Simulation summary

1. hexagonal FLaO3Si (P-62c, No. 190): DFT (r2SCAN) net magnetic moment μ 0.00 Bohr magnetons per atom
2. Co2MnGe (Fm-3m): OFR2 net magnetic moment μ 1.25 Bohr magnetons per atom [experiment: saturation moment per atom 1.278 μB (saturation magnetisation)]
3. wurtz-stannite Cu2MnS4Si: DFT (r2SCAN) net magnetic moment μ 0.00 Bohr magnetons per atom
4. Sr2Pd4Sn3 (Cmce): DFT (r2SCAN) net magnetic moment μ 0.00 Bohr magnetons per atom
5. monoclinic NO2Zr5 (C2/c, No. 15): DFT (r2SCAN) net magnetic moment μ 0.00 Bohr magnetons per atom
6. natrotantite (Na2O11Ta4): DFT (r2SCAN) net magnetic moment μ 0.00 Bohr magnetons per atom
7. delafossite CuAlO2 (R-3m): DFT (r2SCAN) net magnetic moment μ 0.00 Bohr magnetons per atom
8. Ta2Ga4C5 (R-3m): DFT (r2SCAN) net magnetic moment μ 0.00 Bohr magnetons per atom
9. orthorhombic As6Ca5Ga2 (Pbam, No. 55): r2SCAN+rVV10 net magnetic moment μ 0.00 Bohr magnetons per atom
10. orthorhombic K3S4Sb (Cmc21, No. 36): DFT (r2SCAN) net magnetic moment μ 0.00 Bohr magnetons per atom
11. AgBTeS (Cc): DFT (r2SCAN) net magnetic moment μ 0.00 Bohr magnetons per atom
12. cubic Cr2Hf (Fd-3m, No. 227): r2SCAN+rVV10 net magnetic moment μ 0.00 Bohr magnetons per atom